Simulation summary

beta-InGaO₃(100), 6.5 Å film | PBEsol+D3(BJ) | computed smallest direct gap 1.732 eV [expt.: bulk InGaO3 (β-Ga2O3 type, C2/m): band gap 3.3 eV (approximate)]
rubidium carbonate (Rb₂CO₃) [P6₃/mcm], (101̄1) facet, 6.1 Å film | MS2 | electron affinity 0.6 eV
beta-diantimony tetroxide [C2/c] | DFT-HSE06 | computed smallest direct gap 3.503 eV [expt.: SbO2 (Pna21): band gap 3.26 eV (powder, UV-vis absorption at room temperature)]
MoWS₄ [P6̄m2], neutral V_W, 24-atom cell | PBE+D3(BJ) | computed gap between filled and empty levels 0.000 eV
B2 CoFe [Pm-3m], (110) surface, 10.0 Å film | EAM (force field) | surface energy 1.8 J/m²
KLi₄TaO₅ [P1̄] | DFT-PBEsol | formation energy -2.4 eV per atom
alpha-lithium aluminum oxide(112̄0) [R3̄m], 4.2 Å film | HSE06@PBE | ionization potential 6.6 eV
CuFeMn₂O₆ [R3] | DFT-HSE06 | computed widest gap near the Fermi level 0.796 eV | computed gap between filled and empty levels 0.796 eV | largest spin moment on one atom 3.897 μB
Co₂PAs(010) [Pmn2₁], 10.4 Å film | DFT-PBE (remark: doubtful: it includes the strain energy of another functional's geometry) | surface energy 1.6 J/m²
Li₃Al₂ [R3̄m], Cd_Al, under +1% of biaxial strain in the (0001) plane ({111} on the underlying cubic axes), 1 in 14 | DFT-PBE (remark: doubtful: it includes the strain energy of another functional's geometry) | substitution energy -0.1 eV
Ag₃Au₂CuSn₆ [R3̄] | LDA (VWN) | density of states within about 0.4 eV of the Fermi level 0.374 states/eV per atom
MnFeNi(112̄0) [P3m1], 4.9 Å film | DFT-PBEsol (remark: doubtful) | density of states within about 0.2 eV of the Fermi level 1.714 states/eV per atom
Ca2Cd6SiGe [P4mm] | rSCAN (remark: doubtful: it includes the strain energy of another functional's geometry) | energy of mixing from CaCd3Si and CaCd3Ge in the P4/nmm structure 0.372 meV/atom
D019 Mg₃Sn | DFT-PBEsol | lowest optical phonon at the zone centre (negative if imaginary) 80.26 cm⁻¹
4H-ZnS [P63mc], (11-20) surface, 7.7 Å film | DFT-PBE | surface energy 0.4 J/m²
Mg₂Sc [P6₃/mmc] | DFT-PBEsol | density of states within about 0.2 eV of the Fermi level 1.104 states/eV per atom